Simulation summary

Within PBEsol, CuCrO4 (space group Cmcm) (remark: doubtful: this method may have relaxed the cell to another structure than the given one) is found to have a D(E) averaged from about 0.4 eV below to about 0.4 eV above EF of 0.425 states/eV per atom. Within PBEsol, Al4CO4 (space group Cmc2_1) (+2.25% shear, axes [010] and [100]) is found to have a theoretical Eg of 3.74 eV. Measurements on unstrained LaVO4 (monoclinic monazite, P21/c) find a band gap of 3.4 eV (powder, 300 K, diffuse reflectance). t-LaVO4 (+0.75% isotropic strain within the (001) plane) was studied in MS0, where its theoretical Eg equals 3.61 eV. Within HSE06, Ta4Ir5P5 (space group I-4) (pressure: 6 GPa) (remark: doubtful) is found to have an electron effective mass of 0.48 m₀. Within PET-OMAD-S (machine-learned potential), La2Al2Pb3Ge (space group P3m1) (uniaxial [11-20] strain of -0.8%) is found to have a volume per atom of 27.6 A^3/atom. RhCu11 (space group C2/m) was studied in PBEsol, where its elastic Debye temperature θD equals 365.2 K. Mg2GeSn3O6 (space group Cm) was studied in PBEsol, where its volume per atom equals 17.1 A^3/atom. Experimentally, Mn3Ge (hexagonal, P63/mmc) has an ordered moment of 2 μB (for Mn, neutron diffraction). Mn3Ge (space group Pm-3m) (120° spin structure) was studied in PBEsol, where its D(E) averaged from about 0.2 eV below to about 0.2 eV above EF equals 0.850 states/eV per atom, its mean carrier speed at the Fermi energy equals 2.101 10⁵ m/s and its maximum site-projected spin moment equals 2.357 μ_B. Within PET-MAD-S 1.6 (machine-learned potential), Pb4ZnS5 (space group R-3m) (remark: without LO-TO splitting) is found to have a top zone-centre optical mode of 268 cm-1. PuCo3C (space group Pm-3m) was studied in LDA, where its magnetic moment equals 0.96 μB per atom. PuIn3 (space group P4/mmm) (+2.4% isotropic strain within the (001) plane) was studied in MS0 (remark: not the ground state), where its magnetic moment equals 0.00 μB per atom. Within HSE06, BaCaSn2O6 (space group P4/mmm) is found to have a formation enthalpy of -2.24 eV per atom. Rh3Ni5 (space group I-4m2) was studied in rMS-RPBEl, where its magnetic moment equals 0.67 μB per atom. Within r2SCAN+SOC, SrCu2GeSb2 (space group P-3m1) is found to have a D(E) averaged from about 0.2 eV below to about 0.2 eV above EF of 0.103 states/eV per atom. Within MACE-MPA-0 (machine-learned potential), BaScAl2O6 (space group R-3) is found to have a minimum optical phonon frequency ω_min at the Γ point (imaginary modes negative) of 61.08 cm-1. Sc2BiSe (space group Pmmn) was studied in PET-MAD-S 1.6 (machine-learned potential), where its volume per atom equals 23.6 A^3/atom. Ti4GaS8 (space group F-43m) was studied in BLYP, where its volume per atom equals 20.8 A^3/atom. BaRu3Cu2 (space group P6/mmm) was studied in PBEsol, where its volume per atom equals 16.7 A^3/atom. Within HSE06, Y2ZrIr3 (space group P4/mmm) is found to have a theoretical Eg of 0.00 eV. Within PBEsol, Mg2RuH6 (space group Fm-3m) (uniaxial [111] strain of +1%) is found to have an electron effective mass of 0.71 m₀. Within MACE-MPA-0 (machine-learned potential), MnNi7 (space group P-6m2) is found to have a bulk modulus B0 of 188 GPa. Au2CuIn (space group P4/mmm) (on the lattice of Ni2CuIn) was studied in PBEsol, where its optical reflectance for 589 nm light equals 79.62 %, its n(589 nm) equals 0.672, its optical constant k at λ = 589 nm equals 3.224, its n(193 nm) equals 1.667 and its optical constant k at λ = 193 nm equals 1.515. Within MVS, SrCaB4C4 (space group I422) is found to have a theoretical Eg of 0.93 eV. V11Co (space group Immm) was studied in LDA, where its D(E) averaged from about 0.4 eV below to about 0.4 eV above EF equals 1.290 states/eV per atom.